Formula, Space group, Case, Method, Result, measured
InSbSe3, "R3m, #160", -, HSEsol, theoretical min. direct gap 0.883 eV, InSbSe3 (Pnma): band gap 0.92 eV (optical measurement)
TaNbP2, Pc, -3% biaxial strain in the (001) plane, SevenNet-l3i5 (machine-learned potential), strain energy 33.54 meV per atom; average of the two in-plane principal stresses (tension taken as positive) -11.07 GPa, -
TiSn2S6, -, "sheet, -1.5% biaxial strain in its plane", PBEsol, average nearest-neighbor distance 2.479 angstrom; distance between the outermost atomic planes 2.994 angstrom; min. Ti–1NN distance 2.431 angstrom; longest center-to-vertex distance in the Ti coordination polyhedron 2.456 angstrom, -
In2SbBr, "P-6m2, #187", external pressure of 1 GPa, PBE+D3(BJ), theoretical bandgap 0.00 eV, -
CrTaN2, "P3m1, #156", -, PET-OMat-S (machine-learned potential), modulus of rigidity (Hill average) 43.38 GPa; E_VRH 121.5 GPa; elastic stiffness c11 268.6 GPa; elastic stiffness c12 180.3 GPa; elastic stiffness c13 149.8 GPa; elastic stiffness c33 331.2 GPa, -
Ga3Sc2AlPN5, P3, +3% biaxial strain in the (11-20) plane, PBEsol, average volume per atom 13.7 A^3/atom, -
ZnMgSe2, "P3m1, #156", -, PBE, cell length a 4.143 angstrom; unit-cell parameter c 6.785 angstrom; theoretical density 4.077 g cm⁻³; average nearest-neighbor distance 2.510 angstrom, -
Cd3TeO6, P21/c, "+2% biaxial strain in the (001) plane, other dimensions held", PET-MAD-S 1.6 (machine-learned potential), strain energy 10.53 meV per atom; average of the two in-plane principal stresses (tension taken as positive) 6.316 GPa, -
Sn4Cu3Au, "P2/m, #10", (001)-plane biaxial strain: +1.5%, PW91, electronic density of states near the Fermi level (within about 0.2 eV) 0.330 states/eV per atom, -
CdLi2SiTe4, "I-4, #82", "+6.75% shear, axes [100] and [001]", PBEsol, direction-averaged hole mass mh (harmonic mean) 0.399 m_e, -
GeSi5N8, "Pm, #6", (010)-plane biaxial strain: +1.6%, LDA, average volume per atom 10.9 A^3/atom, -
FePtLiNi, Pmmm, -, PBE, enthalpy of formation -0.20 eV per atom, -